Calculated properties

When trigonal GaIn$_3$P$_4$ in P3m1 is calculated with GFN1-xTB (tight binding), the cell volume per atom is 25 Å³ per atom. We ran PET-MAD-S 1.6 (machine-learned potential) on tetragonal B$_2$MoTi$_2$ in P4/mbm and found that its cell volume per atom is 12 Å³ per atom. We ran r²SCAN on InVO4 in Cmcm (-1.6% uniaxial strain along [100]) and found that its cell volume per atom is 14 Å³ per atom. In experiments on unstrained InVO4 (Cmcm), the volume is 13.53 Å³/atom (diffraction). When RbZnLuBr6 in P312 is calculated with PBEsol+D3(BJ), the cell volume per atom is 32 Å³ per atom. When Cs2SeF2BrCl3 in Fmm2 is calculated with DFT-LDA, the cell volume per atom is 26 Å³ per atom. We ran MACE-MPA-0 (machine-learned potential) on Pt5Ag in P4/mmm and found that its cell volume per atom is 16 Å³ per atom. When monoclinic Cs$_5$F$_2$H$_3$ in C2/m (-2.4% biaxial strain in the (001) plane) is calculated with DFT-LDA, the cell volume per atom is 25 Å³ per atom. When tetragonal Au$_2$HfTi in P4mm is calculated with mBEEF, the cell volume per atom is 18 Å³ per atom.